Computed values

- rhombohedral Mg2N in #166: LDA density of states within about 0.2 eV of the Fermi level 0.285 states/eV per atom, mean Fermi velocity 5.471 10⁵ m/s
- SnZr3S4Se4 in P3m1: LDA (remark: doubtful: it includes the strain energy of another functional's geometry) formation energy -1.20 eV per atom
- monoclinic C5Cl3MnO5Sn in #14, +1% isotropic strain within the (001) plane: HSE06 (remark: doubtful) hole mass (harmonic mean over directions) 6.408 m_e
- tetragonal Mn2NiIn3 in #123: MACE-MPA-0 (machine-learned potential) (remark: without LO-TO splitting) highest zone-center phonon 169 cm⁻¹
- V2GaS4 in I41/amd, +1% uniaxial strain along [110]: HSE06 (remark: doubtful: the run may have ended in a false, metastable or unconverged electronic or spin state) density of states within about 0.4 eV of the Fermi level 0.172 states/eV per atom
- rhombohedral Pb5Mg2Se2Te5 in #160, +1.5% isotropic strain within the (0001) plane: GFN1-xTB (tight binding) volume 26.7 Å³ per atom
- rhombohedral BiCsSe2 in #166: PBEsol bulk modulus 35 GPa
- triclinic MnFeAu4Pd3 in #2, P-1 atomic arrangement with 67% mixed pairs: PBEsol+DMFT largest lasting moment of a d shell in the paramagnet 4.100 μB, largest instantaneous moment of a d shell 4.175 μB
- BaPbSnO4 in Cmc21: G0W0+BSE binding energy of the lowest direct exciton 0.611 eV, energy of the lowest bright exciton 4.152 eV, refractive index at 589 nm with excitons 2.307
- RbScGaF7 in Imma: SCAN (remark: doubtful: it includes the strain energy of another functional's geometry) energy relative to the Amm2 order -10.61 meV/atom
- monoclinic H2MgF4 in #12: r²SCAN-L (remark: doubtful) hole mass (harmonic mean over directions) 3.252 m_e
- tetragonal UAsSe in #129: WC density of states within about 0.2 eV of the Fermi level 1.894 states/eV per atom, spin polarisation near the Fermi level 81.86 %, largest spin moment on one atom 2.033 μB; vs experiment: ordered moment 1.36 μB (for U, neutron diffraction)
- tetragonal FePdNi in #107: HSE06 magnetic moment 1.46 μB per atom
- trigonal FeCo9Pt2 in #156: PBEsol density 11.73 g/cm³, mean distance to the nearest neighbour 2.448 Å, lattice constant a 2.558 Å, lattice constant c 24.37 Å, mean distance from the Pt site to its 12 nearest neighbours 2.609 Å
- rhombohedral chromium(III) telluride in #148: MS-B86bl (remark: doubtful: it includes the strain energy of another functional's geometry) formation energy -0.33 eV per atom
- CaRuPb2O6 in R3, R3 order with 71% unlike pairs: MACE-MPA-0 (machine-learned potential) energy relative to the R-3 order with 57% unlike pairs 51.10 meV/atom
- cubic La2FeScSe6 in #225, at p = 3 GPa: r²SCAN density of states within about 0.2 eV of the Fermi level 0.540 states/eV per atom, spin polarisation near the Fermi level -88.21 %, largest spin moment on one atom 0.954 μB
- hexagonal LaFe2Si in #194: LAK (remark: doubtful: it includes the strain energy of another functional's geometry) formation energy -0.09 eV per atom
- tetragonal CsSn2Br5 in #140, +3% uniaxial strain parallel to [110]: r²SCAN energy relative to the unstrained cell 2.031 meV/atom, uniaxial stress, positive in tension 0.613 GPa
- Mg4AuCu2Al in C2/m, +0.75% shear strain between [100] and [010]: HSE06 computed band gap 0.00 eV
- ZrPdCuIn in F-43m: PET-OMAD-S (machine-learned potential) volume 16.8 Å³ per atom
- cubic RhPt3 in #221: PBEsol lowest optical phonon at the zone centre (negative if imaginary) 132.8 cm⁻¹
- orthorhombic copper cadmium germanium sulfide in #31, at p = 12 GPa: PBEsol volume 17.3 Å³ per atom; vs experiment: Cu2CdGeS4 (Pmn21) at ambient pressure: volume 19.85 Å³/atom (diffraction)
- trigonal ordered Cd0.125Mg0.875S0.75Se0.25 in #156, +3% isotropic strain within the (0001) plane: HSE06 electron effective mass 0.27 electron masses